First-principles data

cubic RbBH4 (space group F-43m, #216) was studied in DFT-PBE, where its computed smallest valence-to-conduction band gap at the same k-point equals 6.139 eV.

AgPS3 (space group C2/m, #12) was studied in DFT-PBE, where its volume per atom equals 25 Å³/atom. In the lab, it shows a volume of 21.13 Å³/atom (diffraction).

In3NPAs (space group P3m1, #156) was studied in DFT-PBE (remark: doubtful: it includes the strain energy of another functional's geometry), where its E_f equals 0.0 eV per atom.

Within PET-MAD-S 1.6 (machine-learned potential), AuAlGa (space group F-43m, #216) (remark: without LO-TO splitting) is found to have a highest optical phonon frequency at Γ of 215 cm^-1.

ZrTiSi4 (space group C2/m, #12) was studied in DFT-PBEsol, where its shortest interatomic contact equals 2.351 angstrom.

The (11-20) surface of wurtzite AlP (space group P63mc) (11.6 Å film) was studied in HSE06@PBE, where its EA equals 3.7 eV.

Ba2Pd7Hg3O14 (space group C2/m, #12) was studied in WC, where its DOS near E_F (about ±0.4 eV) equals 0.188 states/eV per atom.

the (11-20) Cd2SeTe surface (space group P3m1, #156) (8.8 Å thick) was studied in DFT (LDA), where its mean nearest-neighbour distance equals 2.611 angstrom, its separation of the film's two opposite outermost atomic planes equals 7.392 angstrom and its shortest interatomic contact equals 2.542 angstrom.

Within rev-vdW-DF2, an isolated sheet of SnGePCl (space group Pmn2_1, #31) (1 ML) is found to have an EA of 4.6 eV.

Hf2ZrS4Se2 (space group C2/m, #12) was studied in PBE+D3(BJ) (remark: doubtful), where its static relative permittivity equals 36.

Within DFT-PBEsol, neutral Co on the Al site (next to 8 Al and 6 Co) in Co7Al9 (space group Pm-3m, #221) (32-atom supercell) is found to have a DOS near E_F (about ±0.4 eV) of 0.514 states/eV per atom, a spin polarization near the Fermi level of 4.13 %, a total spin magnetic moment of the cell of 0.698 Bohr magnetons and a largest atomic spin magnetic moment of 0.078 Bohr magnetons.

The (11-20) surface of CSi3 (space group R3m) (10.0 Å film) was studied in DFT-PBEsol, where its mean nearest-neighbour distance equals 2.003 angstrom, its separation of the film's two opposite outermost atomic planes equals 9.927 angstrom and its shortest interatomic contact equals 1.833 angstrom.

Within DFT-PBE, HfZr3O8 (space group I-42m) is found to have a mixing energy relative to HfO2 and ZrO2 in the P42/nmc structure of 0.621 meV atom⁻¹.

An isolated sheet of InS (space group P-6m2, #187) (1 ML) was studied in HSE06+D3(BJ), where its EA equals 4.1 eV.

Si3Ge3N8 (space group C2) was studied in DFT-PBEsol, where its compression modulus equals 229 GPa.

Within PBEsol+D3(BJ), the (11-20) InGaPAs surface (space group R3m, #160) (6.2 Å thick) is found to have a valence band maximum below the vacuum level of 5.1 eV.

TiWN2 (space group Cm, #8) was studied in DFT-PBE (remark: doubtful), where its DOS near E_F (about ±0.4 eV) equals 0.247 states/eV per atom.

Within r2SCAN+D3(BJ), the (100) TiRuO4 surface (space group Cmmm, #65) (6.5 Å thick) is found to have a valence band maximum below the vacuum level of 5.8 eV.

Within AM05, Zr8SiCN6 (space group C2/m) is found to have a volume per atom of 13 Å³/atom.

Within PBE+D3(BJ), an isolated sheet of AsSbSTe2 (biaxially strained in-plane by +1.5%) (remark: doubtful) is found to have a valence band maximum below the vacuum level of 6.1 eV.

Within DFT-PBEsol, the (11-20) ZnGeN2 surface (space group P3m1, #156) (7.9 Å thick) is found to have an EA of 5.0 eV.

An isolated sheet of Ge2NBr (space group Pmn2_1, #31) (thickness of 2 layers) was studied in HSE06@PBE, where its computed VBM–CBM gap equals 1.4 eV.

A neutral Sn interstitial in wurtzite SnC (36-atom supercell) was studied in DFT-r2SCAN, where its computed widest DOS gap near the Fermi level E_F equals 0.273 eV and its computed energy gap between occupied and unoccupied states equals 0.000 eV.

A neutral interstitial N atom in NbC (space group I4/mmm, #139) (biaxially strained by +1.6% in the (001) plane, supercell of 32 atoms, carbon-rich) was studied in PET-OMat-S (machine-learned potential), where its formation energy equals 3.5 eV.